Simulation summary

| Formula | Space group | Case | lab value | Functional | Remark | Result |
|---|---|---|---|---|---|---|
| N4Nb2TaZr | P-6m2, hexagonal | - | - | rev-vdW-DF2 | - | E_f -1.49 eV atom⁻¹ |
| Hf2N3Zr2 | R3m, rhombohedral | ε_biax = +0.8% in the (0001) plane | - | PBE | - | DOS within ~0.2 eV of EF 0.658 states/eV per atom; strain energy 2.222 meV/atom; ⟨σ∥⟩ (tension positive) 3.176 GPa |
| GaAlO3 | R3 | - | - | MACE-MPA-0 (machine-learned potential) | - | E_f -2.57 eV atom⁻¹ |
| Cs2F6Si | Fm-3m, cubic | - | refractive index 1.391 (cubic, at 589 nm) | r2SCAN+D3(BJ)-ATM | - | minimum optical phonon frequency ω_min at the Γ point (imaginary modes negative) 68.57 cm^-1; mean clamped-ion dielectric constant 1.984; mean long-wavelength refractive index 1.409; optical anisotropy Δn (ne − no) 0.000 |
| MgO2Zn | P3m1, trigonal | ε_biax = +1% in the (0001) plane | - | CHGNet 0.3.0 (machine-learned potential) | - | strain energy 1.160 meV/atom; ⟨σ∥⟩ (tension positive) 1.427 GPa |
| Pt3NiGe2Si2 | Pm | +2.4% biaxial strain in the (001) plane | - | PBE | - | computed VBM–CBM gap 0.00 eV |
| Ir3Mn | P6_3/mmc, hexagonal | - | - | PBE | not the ground state | DOS within ~0.2 eV of EF 0.969 states/eV per atom; spin polarization near the Fermi level 51.63 %; highest spin moment of any atom 2.097 μ_B |
| BeCl2 | P-3m1, trigonal | - | BeCl2 (Ibam): volume 22.58 Å³/atom (diffraction) | r2SCAN+D3(BJ) | - | atomic volume 17.2 Å^3/atom |
| Cu2NiSn | Amm2, orthorhombic | ε_biax = +1% in the (001) plane | - | PET-OMat-S (machine-learned potential) | - | strain energy 1.589 meV/atom; ⟨σ∥⟩ (tension positive) 1.774 GPa |
| Bi2CaMg2 | P-3m1, trigonal | +1% (0001) biaxial strain, out-of-plane dimension fixed | - | r2SCAN | doubtful | effective mass of electrons 0.07 mₑ |
| SnCdS2 | P4/mmm | - | - | WC | - | DOS within ~0.2 eV of EF 0.189 states/eV per atom |
| F12HfWZr2 | R-3m, rhombohedral | -0.75% [1-100] uniaxial strain | - | LDA | - | DOS within ~0.4 eV of EF 0.513 states/eV per atom; strain energy 0.117 meV/atom; uniaxial stress (+ tensile, − compressive) -0.258 GPa |
| Heusler Ag2LiSn | Fm-3m, cubic | - | - | PBEsol | - | DOS within ~0.2 eV of EF 0.228 states/eV per atom; mean Fermi velocity ⟨vF⟩ 12.15 10⁵ m/s; VRH shear modulus G 21.17 GPa; VRH-averaged elastic modulus E 58.04 GPa; C11 82.34 GPa; C12 71.28 GPa |
| HfO6Pb2Ti | P4mm, tetragonal | relaxed from the Cm phase | - | PBE | without LO-TO splitting | highest phonon wavenumber at q = 0 (without LO–TO splitting) 747 cm^-1 |
| BrCl3Hf4N4 | - | two-dimensional (2D) nanosheet | - | PBE | doubtful | ionization energy 6.16 eV |
| B4KNa7O10 | P1, triclinic | - | - | PBE | - | atomic volume 12.3 Å^3/atom |
| CeGa6Pd | P4/mmm, tetragonal | ε_biax = -3% in the (100) plane | - | r2SCAN | - | atomic volume 17.9 Å^3/atom |
| Sr2GeTe3 | P-3m1 | - | - | PBE | - | atomic volume 34.4 Å^3/atom |
| GeHfO4 | Cmmm, orthorhombic | - | - | LDA | - | computed min. direct gap 1.409 eV |
| Si5Sn3 | Cmm2, orthorhombic | +2% [100] uniaxial strain | - | SCAN | - | atomic volume 25.3 Å^3/atom |
| zinc-blende GaSb | F-43m | +3% uniaxial strain along [111], other dimensions held | - | MACE-MPA-0 (machine-learned potential) | - | strain energy 7.813 meV/atom; uniaxial stress (+ tensile, − compressive) 2.740 GPa |
| CdS2Se2Sn3 | R-3m, rhombohedral | ε_biax = -1% in the (0001) plane | - | PET-OMAD-S (machine-learned potential) | - | atomic volume 23.7 Å^3/atom |
| Ba2CuS3 | P-6, hexagonal | - | - | PW91 | - | DOS within ~0.2 eV of EF 0.678 states/eV per atom; spin polarization near the Fermi level -35.62 %; highest spin moment of any atom 0.305 μ_B |
| monoclinic O3Y2 | C2/m, monoclinic | - | - | r2SCAN | doubtful: it includes the strain energy of another functional's geometry | relative total energy (Ia-3 phase taken as zero) 33.93 meV/atom |
| BiGe2SbTe5 | P1, triclinic | P1 ordering, 44% unlike pairs | - | PBEsol | - | total energy with respect to the Cm-ordered phase -2.745 meV/atom |
| C8PbSi7 | P3m1, trigonal | - | - | PET-OMat-S (machine-learned potential) | - | compression modulus 182 GPa |
| zinc-blende CSi | - | +3% [110] uniaxial strain | unstrained CSi (3C, F-43m): density 3.21 g/cm³ | PBEsol | - | ρ 3.152 g/cm³; average nearest-neighbor distance 1.889 angstrom; minimum first-shell distance around C 1.889 angstrom; longest C bond length in the first coordination shell 1.912 angstrom; mean transverse normal strain -0.480 % |
| Cr4MgNiO8 | F-43m, cubic | ε_biax = +2.4% in the (111) plane | - | PBEsol | doubtful | DOS within ~0.4 eV of EF 0.584 states/eV per atom; spin polarization near the Fermi level 14.52 %; strain energy 9.787 meV/atom |
| rock-salt HfN | Fm-3m | - | volume 11.53 Å³/atom (diffraction) | AM05 | - | atomic volume 11.4 Å^3/atom |
| CoO5SrY2 | Immm, orthorhombic | +2.4% (001) biaxial strain, out-of-plane dimension fixed | - | PBEsol | doubtful: the k-mesh, or the interpolation on it, may be too coarse | magnetization M 0.24 μB/atom |
| NaAuSe | P4/nmm | - | - | PBE | - | atomic volume 22.2 Å^3/atom |
| ClOTi | - | two-dimensional (2D) nanosheet, isotropic in-plane strain of -1.2% | - | PBEsol | - | average nearest-neighbor distance 2.112 angstrom; vertical distance between the top and bottom atoms 4.995 angstrom; minimum first-shell distance around Cl 2.389 angstrom; longest Cl bond length in the first coordination shell 2.389 angstrom |